## ordered AlP0.4As0.2Sb0.4 (R3m)
DFT-r2SCAN results
calculated Eg^dir: 0.872 eV

## Ga2NP, (110) surface slab, approximately 9 Å thick, indexed in the ordered unit cell, with Sb on the outermost P sites
DFT-HSE06 results
calculated Eg^dir: 2.266 eV

## CsHS2O7 (P-1)
DFT-HSE06 results
calculated Eg^dir: 7.436 eV

## Ag2AlBO4(100) slab (I-4), film thickness 7.2 Å
DFT (LDA) results
calculated Eg^dir: 1.393 eV

## ScBi2SbTe6 (Pm), sheet, 1 layer
HISS results
calculated Eg^dir: 1.788 eV
orientationally averaged effective hole mass (harmonic average): 0.517 m_0

## ordered Cd0.5Hg0.5S0.25Te0.75(11-20) slab (R3m), film thickness 4.5 Å
DFT-HSE06 results
calculated Eg^dir: 2.296 eV

## alpha-V2O5 (Pmmn), (100) surface, 5.3 Å film
DFT (LDA) results
calculated Eg^dir: 2.490 eV
observed: bulk V2O5 (Pmmn): smallest direct gap 2.3 eV (powder, diffuse reflectance)

## RbKSe5 (Cm), (010) surface, 12.6 Å film
DFT-HSE06 results
calculated Eg^dir: 1.622 eV

## WMo2S5Te (Cm), sheet, 1 layer
HSE12s results
calculated Eg^dir: 1.938 eV

## anti-K2NiF4-type K4OBr2(100) slab, film thickness 10.2 Å
HSEsol+SOC results
calculated Eg^dir: 2.246 eV

## Pb3Se2Te (P-3m1)
r²SCAN+rVV10 results
calculated Eg^dir: 0.780 eV

## VN(110) slab (I4_1md), film thickness 6.6 Å
HISS results
calculated Eg^dir: 1.356 eV